Simulation summary

Within LDA, a sheet of GeSb2SeTe3 is found to have a computed E$_g$^dir of 0.801 eV.
Within LAK, TaSbO$_5$ in #26 is found to have a computed E$_g$^dir of 2.732 eV.
When Mg2Ge (Fm-3m) is measured, the smallest direct gap is 1.64 eV. antifluorite Mg$_2$Ge was studied in HSE06, where its computed E$_g$^dir equals 1.754 eV.
Within GGA-PBEsol, AlInYN$_3$ in #107 is found to have a computed E$_g$^dir of 1.009 eV.
Within GGA-PBEsol, Ti$_2$HfBaO$_7$ in #74 (at 4 GPa) is found to have a computed E$_g$^dir of 2.611 eV.
In experiments on AlGaO3 (alloy, R-3c), the band gap is 6.45 eV (film, XPS energy-loss onset). Within HSE06@PBE, AlGaO$_3$ in #155 ((0001) in-plane biaxial strain of +2%, no out-of-plane cell relaxation) is found to have a computed E$_g$^dir of 5.351 eV.
In the lab, ZnTe (P63mc) shows a band gap of 2.3 eV (nanostructure, micro-photoluminescence of single nanowires at room temperature). wurtzite ZnTe in #186 was studied in LDA, where its computed E$_g$^dir equals 1.409 eV.
In the lab, ZrSe2 (P-3m1) shows a smallest direct gap of 1.61 eV. Within SCAN, ZrSe2 in P42/nmc is found to have a computed E$_g$^dir of 0.889 eV.
Within GGA-PBE, Ge$_2$CO$_6$ in #21 is found to have a computed E$_g$^dir of 3.221 eV.
In the lab, WO2Cl2 (Cc) shows a band gap of 2.8 eV (UV-vis diffuse reflectance). Within GGA-PBEsol, WO2Cl2 in Pmc21 is found to have a computed E$_g$^dir of 1.893 eV.
Within rSCAN, ZnSn$_2$O$_3$ in #35 is found to have a computed E$_g$^dir of 1.759 eV.
MgH$_2$ in #205 was studied in PBE0+D3(BJ), where its computed E$_g$^dir equals 5.238 eV.
Within HSE06@PBE, TaBiCd$_2$O$_6$ in #148 is found to have a computed E$_g$^dir of 3.116 eV.
AlRbF$_4$ in #59 was studied in GGA-PBE, where its computed E$_g$^dir equals 6.887 eV.
Within GGA-PBEsol, GeSiO4 in F-43m is found to have a computed E$_g$^dir of 4.277 eV.
Within PBE0, PBr$_3$ in #173 (biaxially strained by -0.5% in the (0001) plane) is found to have a computed E$_g$^dir of 4.753 eV.